Simulation summary

As measured, C22H12S4 (P-1) at ambient pressure has a volume of 10.92 Å³/atom (93 K, diffraction). PET-MAD-S 1.6+D3(BJ) (machine-learned potential) gives C22H12S4 (space group P-1) (at 3 GPa) an average volume per atom of 9.4 Å³/atom.
MACE-MPA-0 (machine-learned potential) gives NiCo6Ag (space group P4/mmm) (at 3 GPa) an average volume per atom of 11.6 Å³/atom.
PBEsol predicts that Sr2RuFeO6 (space group C2/m, no. 12) has an average volume per atom of 11.5 Å³/atom.
HSE06 gives MnNi6Cu (space group P4/mmm, no. 123) an average volume per atom of 11.5 Å³/atom.
MACE-MPA-0 (machine-learned potential) gives CsRbIrCl4Br2 (space group I-4m2, no. 119) (biaxial ε_∥ = +3.6%, (001) plane) an average volume per atom of 34.4 Å³/atom.
PET-MAD-S 1.6 (machine-learned potential) gives vacancy-ordered double perovskite Cs2SnBr6 (space group Fm-3m) an average volume per atom of 36.4 Å³/atom.
TM gives WCo2 (space group Fd-3m) (remark: doubtful) an average volume per atom of 11.8 Å³/atom.
MACE-MPA-0 (machine-learned potential) predicts that SnWO5 (space group C2, no. 5) (+1% axial strain in the [010] direction) has an average volume per atom of 12.5 Å³/atom.
When SiO2 (P3121) is measured, the volume is 12.58 Å³/atom (diffraction). HSE06 gives SiO2 (silicon(IV) oxide) (space group Imma, no. 74) an average volume per atom of 11.2 Å³/atom.
PBEsol gives Ga4AlN2As3 (space group R3m, no. 160) (P = 10 GPa) an average volume per atom of 16.1 Å³/atom.
PBEsol predicts that WPd5Te (space group P4/mmm, no. 123) has an average volume per atom of 16.9 Å³/atom.
PBEsol gives Cs2CaZn2S4 (space group C2/m, no. 12) (+1% axial strain in the [010] direction) an average volume per atom of 25.7 Å³/atom.